We ran TPSS on CsRbSr2Cl6 [Cmmm] and found that its electron effective mass m* is 0.44 m_0.
When the zirconium copper germanide ZrCuGe [#129] is calculated with BEEF-vdW, the electronic density of states near the Fermi level (within about 0.2 eV) is 0.405 states/eV per atom.
We ran r2SCAN on a titanium atom occupying an yttrium lattice site (Ti_Y) in yttrium iron silicide Y2Fe3Si [#194] (1 in 12) (remark: doubtful) and found that its substitution energy is -0.18 eV.
When Br5ClKNa2Y [#1] is calculated with r2SCAN, the heat of formation is -2.14 eV per atom.
When the neutral hydrogen interstitial (H_i) in tantalum chromium gallium carbide TaCrGaC [#187] (32-atom cell, from the pure elements) is calculated with HSE06 (remark: doubtful: it includes the strain energy of another functional's geometry), the E_form is 0.47 eV.
We ran HSE06 on a thin (101)-oriented layer of Nb-Cu compound Nb2Cu (about 8 Å thick) and found that its calculated band-gap energy is 0.00 eV.
We ran PBEsol+DMFT on the (10-10) surface plane of tantalum manganese germanide TaMnGe [#189] (11.1 Å film) and found that its largest long-lived d-shell local moment in the paramagnetic state is 2.758 μ_B and its largest instantaneous d-shell magnetic moment is 3.119 μ_B.
We ran HSE06 on the Co-Ir-Al compound Co3IrAl4 [#47] and found that its heat of formation is -0.62 eV per atom.
When Se substituting for S in Y8BTe4S3 [R-3m] (1 in 6) is calculated with r2SCAN, the electronic density of states near the Fermi level (within about 0.4 eV) is 0.321 states/eV per atom.
We ran optB88-vdW on zinc-blende aluminum antimonide and found that its atomic volume is 30.6 A^3/atom. In experiments on it, the volume is 28.86 Å³/atom (diffraction).
When Co2CuSn4 [C2/m] is calculated with PBEsol, the atomic volume is 18.1 A^3/atom.
When Zr substituting for La in CaLa2Ag6 [P6/mmm] (1 in 6) is calculated with r2SCAN, the electronic density of states near the Fermi level (within about 0.4 eV) is 0.674 states/eV per atom.
We ran r2SCAN on the (110) surface of Y5ScCu4 [P4/mmm] (9.7 Å film) and found that its calculated band-gap energy is 0.00 eV.
We ran HSE06 on CaMg3La2Pt4 [C222] (remark: doubtful: it includes the strain energy of another functional's geometry) and found that its ΔH_mix relative to Mg2LaPt2 (I4/mmm) and Ca2LaPt2 (I4/mmm) is 9.694 meV atom⁻¹.
When neutral interstitial germanium (Ge_i) in ordered Sn0.1Ge0.3Si0.6 [#119] (30-atom cell, from the pure elements) is calculated with LDA (remark: doubtful: it includes the strain energy of another functional's geometry), the E_form is 2.86 eV.
When Mg2ZnHgSSe3 [Pm] is calculated with PBEsol, the heat of formation is -0.85 eV per atom.
When FeCo3Si2 [C2/m] is calculated with CHGNet 0.3.0 (machine-learned potential), the ΔH_mix relative to Fe2Si (P-3m1) and Co2Si (P-3m1) is -36.13 meV atom⁻¹.
When a neutral H interstitial in Ba2NH [R3m] (28-atom cell) is calculated with HSE06, the calculated largest energy gap near the Fermi level is 2.121 eV and the calculated energy separation between the highest filled and lowest empty states is 0.000 eV.
When the magnesium lead tin selenide MgPb2SnSe4 [#12] is calculated with HSE12, the calculated band-gap energy is 0.88 eV.
When TiSiO4 (titanium orthosilicate) [#109] is calculated with GW (G₀W₀@HSE06), the calculated band-gap energy is 3.84 eV.
We ran HSE06 on the (010) surface of LaNbO4 [Cmc21] (14.6 Å film) and found that its calculated minimum direct band gap is 4.612 eV. As measured, bulk LaNbO4 (monoclinic fergusonite, C2/c) has a band gap of 4.35 eV (powder, UV-vis diffuse reflectance).
When a gold atom occupying a silver lattice site (Au_Ag) in silver copper iron oxide AgCuFe2O4 [#187] (1 in 4) is calculated with HSE06 (remark: doubtful: it includes the strain energy of another functional's geometry), the substitution energy is 0.13 eV.
When a free-standing 2D crystal of Cl2O2Os [#139] (1 layer) is calculated with rMS-RPBEl (remark: doubtful), the magnetic moment per atom is 0.01 μB/atom.
We ran HSEsol on the (11-20) surface plane of yttrium rhodium aluminum germanide YRhAl4Ge2 [#166] (8.2 Å film) and found that its calculated band-gap energy is 0.00 eV.